First-principles data

compound, symmetry, system, method, remark, result, measured
In2GaP3, Imm2, -, DFT (LDA), -, a-axis length 4.011 angstrom; unit-cell parameter b 12.05 angstrom; unit-cell edge length c 5.700 angstrom; calculated density 4.727 g/cm³; nearest-neighbor distance averaged over all atoms 2.401 angstrom; shortest center-to-vertex distance in the P coordination polyhedron 2.336 angstrom, -
MoAg, Cmmm, -2.4% biaxial strain in the (010) plane, DFT-PBEsol, -, a-axis length 3.608 angstrom; unit-cell parameter b 3.886 angstrom; unit-cell edge length c 4.406 angstrom; calculated density 10.96 g/cm³; nearest-neighbor distance averaged over all atoms 2.652 angstrom; shortest center-to-vertex distance in the Ag coordination polyhedron 2.652 angstrom, -
AlBN2, Pmmn, -, rev-vdW-DF2, -, a-axis length 2.768 angstrom; unit-cell parameter b 5.425 angstrom; unit-cell edge length c 5.052 angstrom; calculated density 2.881 g/cm³; nearest-neighbor distance averaged over all atoms 1.556 angstrom; shortest center-to-vertex distance in the N coordination polyhedron 1.456 angstrom, -
LuGaAl2O6, Cm, -, DFT-PBEsol, -, a-axis length 12.49 angstrom; unit-cell parameter b 3.125 angstrom; unit-cell edge length c 5.878 angstrom; calculated density 5.849 g/cm³; nearest-neighbor distance averaged over all atoms 1.832 angstrom; β (conventional cell) 102.4 deg, -
Cu2CdSiSe4, I-4, -1.2% equibiaxial strain in (001), DFT-PBEsol, -, a-axis length 5.542 angstrom; unit-cell edge length c 11.41 angstrom; calculated density 5.526 g/cm³; nearest-neighbor distance averaged over all atoms 2.374 angstrom; shortest center-to-vertex distance in the Cd coordination polyhedron 2.604 angstrom; maximum first-shell bond length around cadmium 2.604 angstrom, -
Pb2SnTiO6, Pmm2, -0.8% equibiaxial strain in (001), DFT-PBE, -, a-axis length 3.844 angstrom; unit-cell parameter b 7.685 angstrom; unit-cell edge length c 5.032 angstrom; calculated density 7.562 g/cm³; nearest-neighbor distance averaged over all atoms 2.039 angstrom; shortest center-to-vertex distance in the Ti coordination polyhedron 1.739 angstrom, -
CdGePAs, R3m, -3% uniaxial deformation along [0001], DFT-PBEsol, -, a-axis length 4.114 angstrom; unit-cell edge length c 19.55 angstrom; calculated density 5.058 g/cm³; nearest-neighbor distance averaged over all atoms 2.436 angstrom; shortest center-to-vertex distance in the As coordination polyhedron 2.363 angstrom; maximum first-shell bond length around arsenic 2.522 angstrom, -
NaAu3S2, C2/m, -, DFT-r2SCAN, -, a-axis length 16.99 angstrom; unit-cell parameter b 4.408 angstrom; unit-cell edge length c 8.312 angstrom; calculated density 8.050 g/cm³; nearest-neighbor distance averaged over all atoms 2.413 angstrom; β (conventional cell) 116.0 deg, -
P2Se5, Fdd2, +2.4% equibiaxial strain in (100), DFT-PBEsol, -, a-axis length 9.988 angstrom; unit-cell parameter b 23.00 angstrom; unit-cell edge length c 7.049 angstrom; calculated density 3.748 g/cm³; nearest-neighbor distance averaged over all atoms 2.169 angstrom; shortest center-to-vertex distance in the Se coordination polyhedron 2.071 angstrom, -
K2Na4MnO5, Cmcm, -, PBE+U, -, a-axis length 10.42 angstrom; unit-cell parameter b 6.143 angstrom; unit-cell edge length c 11.19 angstrom, -
Ti7NiSi8, Cm, -1.5% equibiaxial strain in (001), DFT-PBE, -, a-axis length 9.775 angstrom; unit-cell parameter b 7.119 angstrom; unit-cell edge length c 6.704 angstrom; calculated density 4.403 g/cm³; nearest-neighbor distance averaged over all atoms 2.439 angstrom; shortest center-to-vertex distance in the Si coordination polyhedron 2.360 angstrom, -
TaPtSe4, P2/m, at 6 gigapascals, PBE+D3(BJ), -, a-axis length 5.423 angstrom; unit-cell parameter b 3.557 angstrom; unit-cell edge length c 6.086 angstrom; calculated density 9.788 g/cm³; nearest-neighbor distance averaged over all atoms 2.537 angstrom, -
Ag2Cd, I4/mmm, +0.75% equibiaxial strain in (001), DFT-PBEsol, -, a-axis length 3.411 angstrom; unit-cell edge length c 9.160 angstrom; calculated density 10.23 g/cm³; nearest-neighbor distance averaged over all atoms 2.845 angstrom; shortest center-to-vertex distance in the Cd coordination polyhedron 2.864 angstrom; maximum first-shell bond length around cadmium 3.411 angstrom, -
BaAl2ZrO6, P4/mmm, at 5 gigapascals, DFT-PBEsol, -, a-axis length 3.716 angstrom; unit-cell edge length c 7.396 angstrom; calculated density 6.153 g/cm³; nearest-neighbor distance averaged over all atoms 1.984 angstrom; shortest center-to-vertex distance in the O coordination polyhedron 1.798 angstrom; maximum first-shell bond length around oxygen 1.900 angstrom, -
LaCuOS, P4/nmm, -, DFT-PBEsol, -, a-axis length 3.936 angstrom; unit-cell edge length c 8.381 angstrom; calculated density 6.408 g/cm³; nearest-neighbor distance averaged over all atoms 2.360 angstrom; shortest center-to-vertex distance in the S coordination polyhedron 2.381 angstrom; maximum first-shell bond length around sulfur 2.381 angstrom, "a = 3.996, c = 8.517 Å (powder, X-ray diffraction), density 6.14 g/cm³ (measured density)"
ZnI2O6, P2_1, -, DFT-r2SCAN, -, a-axis length 5.496 angstrom; unit-cell parameter b 5.119 angstrom; unit-cell edge length c 9.423 angstrom; calculated density 5.200 g/cm³; nearest-neighbor distance averaged over all atoms 1.847 angstrom; β (conventional cell) 90.54 deg, "a = 10.931, b = 5.126, c = 10.929 Å (single crystal, single-crystal X-ray diffraction, on the paper's own axes); ZnI2O6 (phase not stated): density 5.063 g/cm³ (278 K)"
MnTe, P6_3/mmc, +0.5% equibiaxial strain in (11-20), DFT-PBEsol, -, a-axis length 3.983 angstrom; unit-cell edge length c 6.220 angstrom; calculated density 7.123 g/cm³; nearest-neighbor distance averaged over all atoms 2.770 angstrom; shortest center-to-vertex distance in the Mn coordination polyhedron 2.770 angstrom; maximum first-shell bond length around manganese 3.110 angstrom, "unstrained MnTe (NiAs type, P63/mmc): a = 4.12, c = 6.69 Å; unstrained MnTe (hexagonal, P63/mmc): density 6 g/cm³ (298 K)"
Sr2ZrTiO6, I4/m, -, DFT-PBE, -, a-axis length 5.678 angstrom; unit-cell edge length c 8.149 angstrom; calculated density 5.188 g/cm³; nearest-neighbor distance averaged over all atoms 2.120 angstrom, -
TaNbCN, Pmm2, -, DFT-PBE, -, a-axis length 3.006 angstrom; unit-cell parameter b 5.747 angstrom; unit-cell edge length c 5.206 angstrom; calculated density 11.07 g/cm³; nearest-neighbor distance averaged over all atoms 2.234 angstrom; shortest center-to-vertex distance in the N coordination polyhedron 2.217 angstrom, -
Nd2Cr17B3, R-3m, -, DFT-PBE, -, a-axis length 8.918 angstrom; unit-cell edge length c 12.61 angstrom, -
SnSi11, C222, +1.5% equibiaxial strain in (001), DFT-r2SCAN, -, a-axis length 2.757 angstrom; unit-cell parameter b 6.960 angstrom; unit-cell edge length c 20.79 angstrom; calculated density 3.559 g/cm³; nearest-neighbor distance averaged over all atoms 2.509 angstrom; shortest center-to-vertex distance in the Sn coordination polyhedron 2.757 angstrom, -
GeTeSe4, Cmmm, at 6 gigapascals, DFT-PBEsol, "doubtful: the cells may differ in a second way, such as a distortion that only some of them made, so their differences needn't come from the stated change", a-axis length 8.162 angstrom; unit-cell parameter b 8.292 angstrom; unit-cell edge length c 4.250 angstrom; shortest center-to-vertex distance in the Ge coordination polyhedron 2.493 angstrom; maximum first-shell bond length around germanium 2.559 angstrom, -
Zn2Sc3AlO8, R-3m, +2% equibiaxial strain in (0001), DFT-PBEsol, -, a-axis length 6.223 angstrom; unit-cell edge length c 14.44 angstrom; calculated density 4.329 g/cm³; nearest-neighbor distance averaged over all atoms 1.996 angstrom; shortest center-to-vertex distance in the Al coordination polyhedron 1.979 angstrom; maximum first-shell bond length around aluminum 1.979 angstrom, -
InGa4AlP6, P3m1, -, DFT-r2SCAN, -, a-axis length 3.897 angstrom; unit-cell edge length c 19.33 angstrom; calculated density 3.963 g/cm³; nearest-neighbor distance averaged over all atoms 2.379 angstrom, -